DFT results

When ordered ZnSe0.5S0.5 in P-4m2 ((4,4) superlattice) is calculated with DD-r²SCANH, the theoretical E_gap is 3.18 eV.

We ran BEEF-vdW on Al2PSb in R-3m and found that its heat of formation is -0.10 eV per atom.

We ran HISS on CsRb3Au2HCl in Pm and found that its vL (polycrystal) is 2.050 km/s, its aggregate shear-wave velocity VS is 1.140 km/s and its Debye temperature from elastic wave velocities is 111.1 K.

We ran r²SCAN+SOC on GeO2 in Pbca and found that its theoretical E_gap is 2.93 eV. As measured, GeO2 (rutile, P42/mnm) has a band gap of 4.68 eV.

When PtAuSn4 in P4/mmm is calculated with DFT-PBEsol, the minimum optical phonon frequency ω_min at the Γ point (imaginary modes negative) is 47.77 cm-1, the ρph(300 K) in the ab plane is 23.05 μΩ-cm, the phonon-limited electrical resistivity ρc at room temperature is 17.34 μΩ-cm, the λe-ph is 0.606 and the electronic mean free path ℓ at room temperature is 6.968 nm.

When Ge6S2SeTe3 in C2/m is calculated with DFT-r2SCAN, the average distance from the Ge site to its 6 nearest neighbors is 2.865 Å.

When NaCl2 in C2/m is calculated with DFT-r2SCAN, the average volume per atom is 25.2 Å³ per atom.

We ran HSE06+BSE on CaO2 in Pna21 and found that its Eb (lowest direct exciton) is 2.505 eV, its optical gap (lowest bright exciton) is 5.211 eV and its index of refraction at 589 nm (excitons included) is 1.852. As measured, CaO2 (tetragonal, I4/mmm) has a refractive index of 1.895 (at 589 nm).

We ran BLYP on Rb4AgH5 in R-3m and found that its harmonic average of the effective mass of holes over crystal directions is 1.269 m0.

We ran DFT-r2SCAN on SrGaAlTe4 in P4/nbm and found that its harmonic average of the effective mass of holes over crystal directions is 0.563 m0.

We ran DFT-HSE06 on ordered PbSe1.5S0.5 in R-3m and found that its energy of mixing ΔE_mix (reference states: PbS2 and PbSe2, both in space group Fd-3m) is 0.907 meV atom⁻¹.

We ran SevenNet-0 (machine-learned potential) on TiCr2SiC4 in P3m1 (remark: doubtful: it relaxed to a cell whose proportions differ from the given one's by over 8%) and found that its minimum optical phonon frequency ω_min at the Γ point (imaginary modes negative) is 61.55 cm-1.

When YCu3B2 in P6/mmm is calculated with DFT-HSE06, the theoretical E_gap is 0.00 eV.

When BaAu2SiTe3Se in P1 (-1.6% uniaxial strain along [100]) is calculated with DFT-r2SCAN, the average volume per atom is 32.1 Å³ per atom.

We ran DFT-r2SCAN on ordered K0.5Na0.5MgSn2O5F in C2/m and found that its calculated density is 4.137 g/cc, its mean nearest-neighbour distance is 2.023 Å, its a is 5.810 Å, its lattice parameter b is 9.856 Å, its unit-cell edge length c is 11.21 Å and its ∠(a, c) of the conventional cell is 101.6 °.

When TiTaWPt in F-43m is calculated with DFT-HSE06, the bulk modulus is 240 GPa.

When AuAlTe2 in I-42d is calculated with DFT-r2SCAN, the a is 6.264 Å, the unit-cell edge length c is 12.24 Å, the calculated density is 6.627 g/cc and the mean nearest-neighbour distance is 2.668 Å.

When Ba3Fe2PbSe9 in P-3m1 is calculated with DFT-r2SCAN, the stiffness matrix element C44 is -8.94 GPa and the maximum atom-resolved spin moment is 3.308 Bohr magnetons.

When CoPt2Ni in P2/m (+2.4% biaxial strain in (001), no Poisson relaxation) is calculated with HSE12, the magnetization M is 0.90 μ_B/atom.

We ran r²SCAN+rVV10 on SrAl2O4 in P21/m and found that its average volume per atom is 11.0 Å³ per atom. Experiment gives SrAl2O4 (P21) a volume of 13.71 Å³/atom (diffraction).

We ran DFT-HSE06 on NaGaSn in P63/mmc and found that its theoretical E_gap is 0.40 eV.

When Y2Ge in R-3m is calculated with DFT-r2SCAN, the calculated density is 4.535 g/cc, the mean nearest-neighbour distance is 2.859 Å, the a is 4.147 Å, the unit-cell edge length c is 18.47 Å and the average distance from the Ge site to its 6 nearest neighbors is 2.859 Å.

When lonsdaleite (C) in P63/mmc is calculated with DFT-HSE06, the theoretical E_gap is 4.39 eV. As measured, C (diamond, Fd-3m) has a band gap of 5.4 eV (300 K).

We ran r²SCAN+rVV10 on MnAu4 in I4/m and found that its magnetization M is 0.87 μ_B/atom. As measured, it has a saturation moment per atom of 0.83 μB (macroscopic magnetization).